First-principles data

formula; symmetry; case; functional; remark; result; experiment
CN; Pnnm; -; HSE06; -; calculated band gap Eg 5.27 eV; -
Ta2Te3Se; P-3m1; -; r2SCAN+D3(BJ); -; formation energy -0.51 eV atom⁻¹; -
YIrCoSi2; I-4m2; -; r2SCAN; -; ρ0 × λ (∥ c) 11.98 10⁻¹⁶ Ω m²; -
MgY2ZrN4; I-42m; -; r2SCAN; -; "lowest Γ-point phonon frequency excluding acoustic modes (imaginary reported as negative) 175.8 1/cm; average ε∞ 5.862; n∞ (orientational average) 2.421; ne − no 0.050"; -
Li2ThGeSeS3; Pm; -; HSE06; -; "mass density 4.628 g/cm³; average nearest-neighbor distance 2.581 Å; lattice parameter along the a axis 6.514 Å; lattice constant b 4.084 Å; lattice constant c 6.910 Å; cell angle beta (conventional cell) 105.5 degrees"; -
In6WO12; R-3; -2.4% uniaxial strain along [0001]; mBJ; -; calculated minimum vertical band gap 4.153 eV; -
Ni5PdB6; Cm; -; PET-OMat-S (machine-learned potential); -; compression modulus 184 GPa; -
CaSnP2; I-42d; -; r2SCAN; -; directionally averaged hole effective mass (harmonic mean) 0.487 mₑ; -
Li2ZrCl6; R-3; -; r2SCAN+D3(BJ)-ATM; -; calculated minimum vertical band gap 4.064 eV; -
Ag3NO3Se; R3c; -; HSE06; -; "lattice parameter along the a axis 8.583 Å; lattice constant c 11.81 Å; mass density 6.143 g/cm³; average nearest-neighbor distance 1.851 Å; mean Se–neighbor distance (4 nearest neighbors) 1.675 Å"; a = 8.462, c = 11.372 Å (α)
Ba2MgS3; P-3m1; -; PBEsol; -; formation energy -1.82 eV atom⁻¹; -
SrZnO2; P4/mmm; -; HSE06; doubtful; calculated band gap Eg 0.78 eV; SrZnO2 (Pnma): band gap 3.95 eV (nanostructure, optical absorption edge)
wurtzite MgSe; P63mc; -0.75% biaxial strain in the (11-20) plane; r2SCAN; without LO-TO splitting; highest optical phonon frequency at Γ 297 1/cm; -
half-Heusler NbIrSn; -; -1.6% biaxial strain in the (001) plane; r2SCAN; -; "mass density 11.41 g/cm³; average nearest-neighbor distance 2.673 Å; minimum distance from Nb to its nearest neighbors 2.673 Å; maximum first-shell Nb–neighbour separation r_max 2.673 Å; strain along the (001) plane normal 1.639 %"; -
ScMo2Si2; P4/mbm; -; r2SCAN; -; "mass density 6.382 g/cm³; average nearest-neighbor distance 2.554 Å; lattice parameter along the a axis 6.804 Å; lattice constant c 3.294 Å; mean bond length between the Mo site and its 6 nearest neighbours 2.589 Å"; -
NiTa7; P4/mmm; -; PET-OMat-S (machine-learned potential); -; formation energy 0.01 eV atom⁻¹; -
Co4Zn; I4/m; at 16 GPa; r2SCAN; -; lowest Γ-point phonon frequency excluding acoustic modes (imaginary reported as negative) 211.3 1/cm; -
AlNbO4; F-43m; on the lattice of GaNbO4; SOGGA11; -; calculated band gap Eg 3.71 eV; -
InAlSb2; P3m1; +4.5% biaxial strain in the (11-20) plane, other dimensions held; PBEsol; -; calculated band gap Eg 0.00 eV; -
pseudowollastonite-type SrSiO3; -; +2.4% biaxial strain in the (001) plane; r2SCAN; -; "lowest Γ-point phonon frequency excluding acoustic modes (imaginary reported as negative) 84.80 1/cm; average ε∞ 2.605; n∞ (orientational average) 1.614"; unstrained SrSiO3 (C2/c): refractive index 1.599 (at 589 nm, middle principal value)
WPt2; I4/mmm; -; GAM; -; atomic volume 15.7 Å^3/atom; -
Hf3C2N; P-3m1; +1.8% shear strain between [0001] and [1-100]; SevenNet-0 (machine-learned potential); without LO-TO splitting; highest optical phonon frequency at Γ 592 1/cm; -
AgPbTeF; P4/nmm; at 6 GPa; r2SCAN; -; "lattice parameter along the a axis 4.189 Å; lattice constant c 9.458 Å; mass density 9.239 g/cm³; average nearest-neighbor distance 2.687 Å"; -
RbNaAg4Au2S4; C2/m; -; PBEsol; -; formation energy -0.34 eV atom⁻¹; -
magnetite (Fe3O4); Fd-3m; at 5 GPa; HSE06; doubtful: the run may have ended in a false, metastable or unconverged electronic or spin state; maximum site-projected spin moment 4.006 μ_B; Fe3O4 (Fd-3m) at ambient pressure: ordered moment 3.82 μB (single crystal, for Fe, 298 K, A (tetrahedral) site, 1.2% Ti, room temperature uncertain)
KPS2; P-3m1; -; PET-OMat-S+D3(BJ) (machine-learned potential); -; compression modulus 51 GPa; -
BaWSe4; I4_1/amd; +2% biaxial strain in the (001) plane, other dimensions held; r2SCAN; -; "average nearest-neighbor distance 2.485 Å; minimum distance from Ba to its nearest neighbors 3.329 Å; maximum first-shell Ba–neighbour separation r_max 3.462 Å"; -
InGa2BP4; Pm; -; r2SCAN; -; lowest Γ-point phonon frequency excluding acoustic modes (imaginary reported as negative) 63.82 1/cm; -
AlB3P2Sb2; Cmm2; at 12 GPa; PBEsol; -; density of electronic states g(E) within roughly 0.2 eV on either side of the Fermi level 0.110 states/eV per atom; -
Ti3Ir2NiAl3; P-62m; +1.5% biaxial strain in the (0001) plane; PBEsol+DMFT; -; "maximum PM-phase persistent d-shell moment 0.079 μ_B; max. d-shell μ_inst 1.576 μ_B; quasiparticle mass renormalisation 1.130"; -
Ca4Zn; I4/mmm; on the lattice of Sr4Zn; AM05; -; calculated band gap Eg 0.00 eV; -
Pb3O4; Pbam; -; HSE06; -; calculated minimum vertical band gap 2.572 eV; -